We ran DFT (r2SCAN) on SnPb3SeTe3 [R3m] and found that its computed band-gap energy is 0.55 eV.
When NaSr2AcTe2Se2 [P2/m] (+3% uniaxial strain along [010]) is calculated with optB86b-vdW, the computed band-gap energy is 1.29 eV.
We ran HSE12s on Ga4AlN4As [R3m] and found that its computed band-gap energy is 0.00 eV.
We ran r2SCAN+D3(BJ) on ordered Sn0.25Ge0.75 [P3m1] (uniaxially strained by -2% along [11-20]) and found that its computed band-gap energy is 0.00 eV.
When Ca2Mn4N2AsP [Amm2] is calculated with hybrid DFT (HSE06) (remark: not the ground state), the computed band-gap energy is 0.00 eV.
We ran B3PW91 on K2PdSe2 [Immm] and found that its computed band-gap energy is 2.05 eV.
When TaP [I41md] (-2.4% [110] uniaxial strain, lateral dimensions fixed) is calculated with SG4, the computed band-gap energy is 0.00 eV. In experiments on unstrained TaP (I41md), the band gap is 0 eV (metallic, no gap).
We ran DD-r2SCANH on Mg2SnSe4 [I-42m] (in the unit cell of Mg2GeSe4) and found that its computed band-gap energy is 3.26 eV.
When LiTiIrSn [F-43m] is calculated with DSH, the computed band-gap energy is 1.67 eV.
When ReB2-type RuB2 [P63/mmc] is calculated with rev-vdW-DF2, the computed band-gap energy is 0.00 eV. In the lab, RuB2 (Pmmn) shows a band gap of 0 eV (a metal, no gap).
When MgCd3HgTe5 [R3m] is calculated with DFT (LDA), the computed band-gap energy is 0.41 eV.
We ran DFT (r2SCAN) on Mg4GeSe5 [I4/m] (+1% biaxial strain in the (001) plane) (remark: doubtful: the k-points may have missed a band edge, or a crossing of bands) and found that its computed band-gap energy is 1.38 eV.